DFT results

* Cs2PbSbH in P21/m, Sn substituting for Sb, 1 in 8: HSE06+SOC theoretical widest gap near the Fermi level 0.730 eV, theoretical gap between filled and empty levels 0.730 eV, net spin moment of the cell 0.989 μB, largest spin moment on one atom 0.302 μB, largest orbital moment on one atom, in size 0.001 μB
* cubic CuBC₄N₄ in P-43m, cubic, lead-for-copper substitution, 1 in 4: r²SCAN theoretical widest gap near the Fermi level 1.688 eV, theoretical gap between filled and empty levels 0.933 eV
* scheelite HfGeO₄, copper-for-germanium substitution, 1 in 4: HSE06 theoretical widest gap near the Fermi level 4.071 eV, theoretical gap between filled and empty levels 1.639 eV, net spin moment of the cell 1 μB, largest spin moment on one atom 0.366 μB
* CsClF2 in C2/m, neutral Cl vacancy, 32-atom cell: HSE06 theoretical widest gap near the Fermi level 5.360 eV, theoretical gap between filled and empty levels 0.105 eV, net spin moment of the cell 1 μB, largest spin moment on one atom 0.440 μB
* orthorhombic Ga₂AlP₂As in Pmm2, orthorhombic, silicon-for-aluminum substitution (next to 2 As and 2 P), 1 in 4: HSE06 theoretical widest gap near the Fermi level 1.603 eV, theoretical gap between filled and empty levels 0.000 eV
* tetragonal platinum sulfide PtS in P4₂/m, tetragonal, calcium-for-platinum substitution (site 1 of 3), 1 in 16: DSH theoretical widest gap near the Fermi level 1.009 eV, theoretical gap between filled and empty levels 1.009 eV; vs observed: undoped PtS (tetragonal, B17, P42/mmc): optical gap 0.8 eV (polycrystal)
* monoclinic Sn₃PtS₇Se in Cm, monoclinic, antimony-for-tin substitution (next to 6 S), 1 in 6: r²SCAN (remark: doubtful: the moment doesn't fit the electron count, so bands are partly filled on this k-mesh) theoretical widest gap near the Fermi level 0.423 eV, theoretical gap between filled and empty levels 0.000 eV
* orthorhombic ordered In₀.₅Al₀.₅P₀.₂₅As₀.₇₅ in Pmm2, orthorhombic: HISS theoretical widest gap near the Fermi level 2.157 eV, theoretical gap between filled and empty levels 2.157 eV
* monoclinic sodium neptunium oxide Na₅NpO₆ in C2/m, monoclinic, neutral neptunium antisite on the sodium site (site 2 of 3), 36-atom cell: PBEsol+SOC (remark: doubtful: the moment doesn't fit the electron count, so bands are partly filled on this k-mesh) theoretical widest gap near the Fermi level 1.187 eV, theoretical gap between filled and empty levels 0.000 eV
* tetragonal sodium gallium iodide Na₃GaI₄ in I4/mmm, tetragonal, neutral sodium monovacancy (site 1 of 2), 32-atom cell: HSE06 theoretical widest gap near the Fermi level 2.486 eV, theoretical gap between filled and empty levels 0.000 eV
* orthorhombic Ge₂Si in Pmm2, orthorhombic: evGW0@r²SCAN theoretical widest gap near the Fermi level 0.618 eV, theoretical gap between filled and empty levels 0.618 eV
* M-type LuTaO4 in C2/c: HISS theoretical widest gap near the Fermi level 6.557 eV, theoretical gap between filled and empty levels 6.557 eV
* trigonal Lu₂O₂S in P-3m1, trigonal, chlorine-for-oxygen substitution, 1 in 12: HSE06 theoretical widest gap near the Fermi level 4.006 eV, theoretical gap between filled and empty levels 0.000 eV; vs observed: undoped Lu2O2S (P-3m1): band gap 4.48 eV (powder, diffuse reflectance)
* zinc-blende BeSe, silicon-for-beryllium substitution, 1 in 27: HSE06 theoretical widest gap near the Fermi level 1.625 eV, theoretical gap between filled and empty levels 0.906 eV; vs observed: undoped BeSe (adamantine, F-43m): band gap 4.3 eV (300 K)
* orthorhombic perovskite LaGaO₃, cobalt-for-gallium substitution, 1 in 8: r²SCAN (remark: doubtful: the run may have ended in a false, metastable or unconverged electronic or spin state) theoretical widest gap near the Fermi level 1.257 eV; vs observed: undoped LaGaO3 (Pnma): band gap 4.4 eV
* monoclinic magnesium zirconium tantalum oxide MgZrTa₂O₈ in P2, monoclinic: DD-PBE0 theoretical widest gap near the Fermi level 5.983 eV, theoretical gap between filled and empty levels 5.983 eV
* monoclinic ordered InAs₀.₅Sb₀.₅ in Pm, monoclinic, phosphorus-for-antimony substitution (site 3 of 3), 1 in 6: HSE06 theoretical widest gap near the Fermi level 0.224 eV, theoretical gap between filled and empty levels 0.224 eV; vs observed: InAs0.5Sb0.5 (alloy, zinc blende, F-43m): band gap 0.11 eV (film, 5 K, magneto-infrared transmission)
* FrKAu4P2 in I-4m2, Cu substituting for Au, 1 in 16: HSE06 theoretical widest gap near the Fermi level 1.440 eV, theoretical gap between filled and empty levels 1.440 eV
* monoclinic francium rubidium copper telluride FrRbCu₂Te₂ in Cm, monoclinic: TM theoretical widest gap near the Fermi level 0.417 eV, theoretical gap between filled and empty levels 0.417 eV
* cubic gold tantalum selenide Au₃TaSe₄ in P-43m, cubic: CAM-B3LYP theoretical widest gap near the Fermi level 3.680 eV, theoretical gap between filled and empty levels 3.680 eV
* monoclinic ordered Mg₀.₃₇₅Cd₀.₆₂₅Se in Pm, monoclinic, neutral selenium monovacancy (site 1 of 6), 32-atom cell: HSE06 theoretical widest gap near the Fermi level 2.663 eV, theoretical gap between filled and empty levels 2.663 eV
* triclinic calcium zinc arsenide Ca₂Zn₂As₃ in P-1, triclinic, gold-for-zinc substitution (site 1 of 2), 1 in 8: HSE06 theoretical widest gap near the Fermi level 0.677 eV, theoretical gap between filled and empty levels 0.000 eV
* trigonal ordered Cd₀.₅Hg₀.₅Te in P3m1, trigonal, neutral tellurium monovacancy (site 2 of 6), 36-atom cell: B3LYP theoretical widest gap near the Fermi level 1.016 eV, theoretical gap between filled and empty levels 1.016 eV
* cubic sodium calcium chromium hydride NaCaCrH₆ in F-43m, cubic, manganese-for-chromium substitution, 1 in 4: HSE06 (remark: doubtful) theoretical widest gap near the Fermi level 2.326 eV
* Cu2ZnSnSe4 in I-42m, Na substituting for Sn, 1 in 4: HSEsol (remark: doubtful: the moment doesn't fit the electron count, so bands are partly filled on this k-mesh) theoretical widest gap near the Fermi level 0.302 eV, theoretical gap between filled and empty levels 0.000 eV, net spin moment of the cell 0.749 μB, largest spin moment on one atom 0.042 μB; vs observed: undoped Cu2ZnSnSe4 (I-4): band gap 1.04 eV
* monoclinic cesium thallium indium iodide CsTlIn₂I₄ in P2/m, monoclinic, neutral cesium monovacancy, 32-atom cell: HSE06 theoretical widest gap near the Fermi level 1.264 eV, theoretical gap between filled and empty levels 0.736 eV, net spin moment of the cell 1 μB, largest spin moment on one atom 0.360 μB
* beta-ZnP₂ in P2₁/c, monoclinic, beryllium-for-phosphorus substitution (site 1 of 4), 1 in 32: HSE06 theoretical widest gap near the Fermi level 1.443 eV, theoretical gap between filled and empty levels 0.000 eV; vs observed: undoped ZnP2 (beta, monoclinic, P21/c): band gap 1.6 eV (exciton optical spectroscopy)
* monoclinic VP₂O₇ in C2/c, monoclinic, iron-for-vanadium substitution, 1 in 4: r²SCAN (remark: doubtful) theoretical widest gap near the Fermi level 0.894 eV
* Cs2IrPdO6 in P-3m1, neutral Cs interstitial, 30-atom cell: r²SCAN (remark: not the ground state) theoretical widest gap near the Fermi level 0.357 eV, theoretical gap between filled and empty levels 0.000 eV
* Sc6Al6SiN11 in Cm: HSE06 theoretical widest gap near the Fermi level 0.269 eV, theoretical gap between filled and empty levels 0.000 eV
* beta-GaS in P6₃/mmc, hexagonal, zirconium-for-gallium substitution, 1 in 16: B3PW91 theoretical widest gap near the Fermi level 1.446 eV, theoretical gap between filled and empty levels 0.000 eV, net spin moment of the cell 1 μB, largest spin moment on one atom 0.519 μB; vs observed: undoped GaS (P63/mmc): band gap 2.5 eV
* manganese sulfide MnS₂, iron-for-manganese substitution in a sheet, 25% Fe: HSEsol (remark: doubtful: the moment doesn't fit the electron count, so bands are partly filled on this k-mesh) theoretical widest gap near the Fermi level 0.355 eV, theoretical gap between filled and empty levels 0.355 eV, net spin moment of the cell 10.52 μB, largest spin moment on one atom 3.396 μB